Task: estimate the PBE+D3(BJ) result for GaPS2Se2 (space group P2/m).
Answer: calculated band-gap energy 0.0 eV

Task: estimate the HSE06@PBE result for rhombohedral SbI3 (space group R-3).
Answer: calculated band-gap energy 2.6 eV
Experiment gives SbI3 (R-3) a band gap of 2.2 eV.

Task: estimate the PBE result for Sc2GaAlO6 (space group P-6m2, hexagonal) (at 16 GPa).
Answer: calculated band-gap energy 3.9 eV

Task: estimate the HSE06@PBE result for Si3N4 (space group I-43d, cubic) (on the lattice of Ge3N4).
Answer: calculated band-gap energy 3.9 eV
As measured, unstrained Si3N4 (amorphous) has a band gap of 5.0 eV (approximate value).

Q: What does HSE06@PBE give for CdZnSe2 (space group P3m1, trigonal) (on the lattice of CdZnS2)?
A: The calculated band-gap energy is 1.9 eV.
Experiment gives unstrained CdZnSe2 (alloy, F-43m) a band gap of 2.1 eV (experimental value quoted from Adachi's 2009 compilation).

Task: estimate the PBE result for Cs2AgBiCl6 double perovskite (space group Fm-3m).
Answer: calculated band-gap energy 1.8 eV
Experiment gives it a band gap of 2.77 eV (cubic double perovskite, powder, optical absorption).

Task: estimate the HSE06 result for MgO (space group Fm-3m).
Answer: calculated band-gap energy 6.5 eV
When it is measured, the band gap is 7.8 eV.

Task: estimate the HSEsol result for an isolated sheet of NiO8Cl2.
Answer: calculated band-gap energy 5.3 eV

Q: What does HSE06@PBE give for Ge2Si (space group P3m1, trigonal)?
A: The calculated band-gap energy is 1.1 eV.

Task: estimate the HSE06 result for InF (space group Fm-3m, cubic).
Answer: calculated band-gap energy 1.5 eV

Q: What does HSE06 give for trigonal K3NaCr2O8?
A: The calculated band-gap energy is 4.2 eV.

Q: What does r2SCAN+D3(BJ) give for Na2La2Si3O10 (space group I4/mmm, tetragonal) (-0.8% biaxial strain in the (001) plane)?
A: The calculated band-gap energy is 3.2 eV.

Q: What does PBE0@PBE give for rock-salt PbTe (space group Fm-3m)?
A: The calculated band-gap energy is 1.5 eV.
When PbTe (Fm-3m) is measured, the band gap is 0.19 eV (rock salt, 4 K, earlier experiment).

Q: What does MS2 give for CsRbSnF6 (space group P3m1, trigonal)?
A: The calculated band-gap energy is 6.0 eV.

Q: What does PBE give for BaSrFeBiSe6 (space group F-43m, cubic) (at 1 GPa)?
A: The calculated band-gap energy is 0.0 eV.

Q: What does HSE06@PBE give for Ga2Al2Se3S (space group P3m1, trigonal) (at 1.5 GPa)?
A: The calculated band-gap energy is 1.5 eV.

Task: estimate the HSE06@PBE result for ZrI4 (space group P2/c).
Answer: calculated band-gap energy 2.8 eV

Q: What does PBEsol give for GaAl3O6 (space group R-3, rhombohedral) (+3% uniaxial strain along [0001], other dimensions held)?
A: The calculated band-gap energy is 4.2 eV.
Measurements on GaAl3O6 (alloy, R-3c) find a band gap of 7.88 eV (film, XPS energy-loss onset).

Task: estimate the PBEsol result for Pb2NiWO6 (space group Fm-3m, cubic) (+2% uniaxial strain along [001], other dimensions held).
Answer: calculated band-gap energy 0.8 eV

Task: estimate the LDA result for In3GaSe4 (space group P3m1, trigonal) (-2% uniaxial strain along [11-20]).
Answer: calculated band-gap energy 0.3 eV

Task: estimate the PBEsol result for Ba3SrNb2O9 (space group P-3m1, trigonal) (+6.75% shear strain between [1-100] and [11-20]).
Answer: calculated band-gap energy 2.8 eV

Q: What does PBEsol0 give for HfNCl (space group R-3m, rhombohedral) (+1.6% biaxial strain in the (0001) plane)?
A: The calculated band-gap energy is 3.9 eV.
In experiments on unstrained HfNCl (β, R-3m), the band gap is 3.5 eV (indirect, approximate).

Task: estimate the HSE06 result for SnC (space group R3m, rhombohedral) (+1.5% biaxial strain in the (0001) plane).
Answer: calculated band-gap energy 1.3 eV

Task: estimate the HSE06@PBE result for MgZnHfSnO6 (space group R3) (+2.4% uniaxial strain along [0001], other dimensions held).
Answer: calculated band-gap energy 4.8 eV